DFT results

## silver aluminum oxide (AgAlO₂) (#194), +6.75% shear deformation between [0001] and [11-20]
HSE06+BSE results
RI at 589 nm (incl. excitons): 2.465

## cubic CaSiO3 perovskite (Pm-3m), -4.5% uniaxial strain along [001]
HSE06+BSE results
RI at 589 nm (incl. excitons): 1.943
expt.: unstrained CaSiO3 (wollastonite, P-1): refractive index 1.632 (at 589 nm, single listed value)

## GaBN₂ (#115), uniaxial [110] strain of +1%
HSE06+BSE results
RI at 589 nm (incl. excitons): 2.392

## lanthanum yttrium lutetium oxide (La₃YLu₂O₉) (#156), -1% isotropic strain within the (10-10) plane
HSE06+BSE results
RI at 589 nm (incl. excitons): 2.153

## lithium thallium niobium oxide (Li₂TlNbO₄) (#121)
G0W0+BSE results
RI at 589 nm (incl. excitons): 2.232

## beryllium zinc selenide (BeZnSe₂) (#8)
HSE06+BSE results
RI at 589 nm (incl. excitons): 2.751

## ilmenite-type ZnSiO3 (R-3)
HSE06+BSE results
RI at 589 nm (incl. excitons): 1.917
expt.: ZnSiO3 (amorphous): refractive index 1.65 (at 589 nm)

## calcium aluminum sulfide (CaAl₂S₄) (#97)
G0W0+BSE results
RI at 589 nm (incl. excitons): 2.190

## AlB₆P₇ (#146)
HSE06+BSE results
RI at 589 nm (incl. excitons): 3.287

## monoclinic HfO₂, +1.5% shear deformation between [010] and [001]
HSE06+BSE results
RI at 589 nm (incl. excitons): 2.221
expt.: HfO2 (monoclinic, P21/c): refractive index 1.88 (film, at 630 nm, sputtered 120 min, 410 nm thick, spectrophotometry)

## Ba6TiO8 (Fm-3m)
G0W0+BSE results
RI at 589 nm (incl. excitons): 2.071

## MgGaSiN₃ (#9), (001) biaxial strain, ε_∥ = +2%, ε_⊥ = 0
HSE06+BSE results
RI at 589 nm (incl. excitons): 2.263

## calcium titanate-type MgAl₂O₄, +2.4% isotropic strain within the (001) plane
HSE06+BSE results
RI at 589 nm (incl. excitons): 1.820
expt.: unstrained MgAl2O4 (spinel, Fd-3m): refractive index 1.72 (visible light)

## lanthanum gold oxide (LaAuO₂) (#58)
HSE06+BSE results
RI at 589 nm (incl. excitons): 2.529

## LuHO₂ (#11), at the lattice parameters of DyHO₂
HSE06+BSE results
RI at 589 nm (incl. excitons): 1.954

## Mg₂GeO₄ (#122), -3% isotropic strain within the (001) plane
HSE06+BSE results
RI at 589 nm (incl. excitons): 1.784
expt.: unstrained Mg2GeO4 (Fd-3m): refractive index 1.769 (powder, at 589 nm, grain immersion in white light)

## tin zirconium oxide (SnZrO₃) (#38), +1% isotropic strain within the (010) plane
HSE06+BSE results
RI at 589 nm (incl. excitons): 2.597

## CdMg7S6Se2 (P3m1), +1% biaxial strain in the (0001) plane
HSE06+BSE results
RI at 589 nm (incl. excitons): 2.289

## LaOBr (#129)
HSE06+BSE results
RI at 589 nm (incl. excitons): 2.125
expt.: LaOBr (tetragonal, P4/nmm): refractive index 2 (Tb- or Tm-doped phosphor)

## strontium magnesium oxide (SrMg₄O₅) (#12)
HSE06+BSE results
RI at 589 nm (incl. excitons): 1.865

## BaSiP₂O₈ (#12), -2.4% isotropic strain within the (001) plane
HSE06+BSE results
RI at 589 nm (incl. excitons): 1.727

## lanthanum scandium aluminum oxide (La₂ScAlO₆) (#12)
G0W0+BSE results
RI at 589 nm (incl. excitons): 2.192

## scandium indium aluminum nitride (Sc₂In₂Al₃N₇) (#8)
HSE06+BSE results
RI at 589 nm (incl. excitons): 2.705

## CH₄N₂Se (#26), at the lattice parameters of CH₄N₂S
HSE06+BSE results
RI at 589 nm (incl. excitons): 2.103